[rVV10] spinel HgCr2S4: magnetic moment = 0.86 μ_B/atom [observed: saturation moment per atom 0.757 μB (spinel, 4 K)]
[r2SCAN meta-GGA] FePS3 (C2/m, No. 12) (remark: in its own antiferromagnetic order): magnetic moment = 0.00 μ_B/atom
[HSE06+D3] CeCoIn5 (P4/mmm) (remark: in its own antiferromagnetic order): magnetic moment = 0.00 μ_B/atom
[DFT-LDA] rhombohedral BiFeO3 (R3c, No. 161) (remark: in its own antiferromagnetic order): magnetic moment = 0.00 μ_B/atom [observed: BiFeO3 (perovskite): saturation moment per atom 0.01 μB (in a saturating field, 5 K, weak ferromagnetism of canted antiferromagnet, epitaxial film, SQUID magnetometry)]
[B3LYP] MnNb2O6 (Pbcn) (remark: in its own antiferromagnetic order): magnetic moment = 0.00 μ_B/atom
[rVV10] A15 Nb3Al (Pm-3n, No. 223): magnetic moment = 0.00 μ_B/atom
[revPBE+D3] Pd2HfGa (Fm-3m, No. 225): magnetic moment = 0.00 μ_B/atom
[vdW-DF-cx] TiAu2 (I4/mmm) (remark: in its own antiferromagnetic order): magnetic moment = 0.00 μ_B/atom
[RPBE] Cr5B3 (I4/mcm, No. 140): magnetic moment = 0.00 μ_B/atom
[SCAN] Cr3Si (Pm-3n) (remark: in its own antiferromagnetic order): magnetic moment = 0.00 μ_B/atom
[RPBE] B27 FeB: magnetic moment = 0.61 μ_B/atom [observed: saturation moment per atom 0.56 μB (FeB type, bulk magnetic measurements)]
[HSE06 hybrid DFT] GdSi (Pnma, No. 62): magnetic moment = 3.75 μ_B/atom [observed: saturation moment per atom 3.65 μB (single crystal, in a saturating field, 4.2 K, pulsed-field magnetization up to 40 T)]
[r2SCAN0] CrSi (P213): magnetic moment = 0.29 μ_B/atom
[vdW-DF-cx] CuAl2-type Zr2Ni: magnetic moment = 0.00 μ_B/atom
[MS2] CeOs4P12 (Im-3, No. 204) (remark: in its own antiferromagnetic order): magnetic moment = 0.00 μ_B/atom
[BLYP] berthierite (FeSb2S4) (remark: it relaxed far from the starting structure; in its own antiferromagnetic order): magnetic moment = 0.00 μ_B/atom
[r2SCAN0] Eu2W3O12 (C2/c, No. 15): magnetic moment = 0.71 μ_B/atom
[optB88-vdW] Ti5Ge3 (P63/mcm, No. 193): magnetic moment = 0.00 μ_B/atom
[HSE06 hybrid DFT] A15 Nb3Ge (Pm-3n): magnetic moment = 0.18 μ_B/atom
[optB86b-vdW] C15 ZrZn2 (Fd-3m): magnetic moment = 0.28 μ_B/atom [observed: saturation moment per atom 0.0567 μB (cubic Laves C15, extrapolated to zero temperature and zero field)]
[r2SCAN+D3] Ni2MnIn (Fm-3m): magnetic moment = 1.20 μ_B/atom [observed: saturation moment per atom 1.028 μB (5 K, SQUID magnetometry)]
[r2SCAN meta-GGA] Fe3Al (Fm-3m, No. 225): magnetic moment = 1.86 μ_B/atom [observed: saturation moment per atom 1.3 μB]
[r2SCAN0] AuBe5-type ZrNi5 (remark: in its own antiferromagnetic order): magnetic moment = 0.00 μ_B/atom
[r2SCAN meta-GGA] Heusler Ru2MnSi (Fm-3m) (remark: in its own antiferromagnetic order): magnetic moment = 0.00 μ_B/atom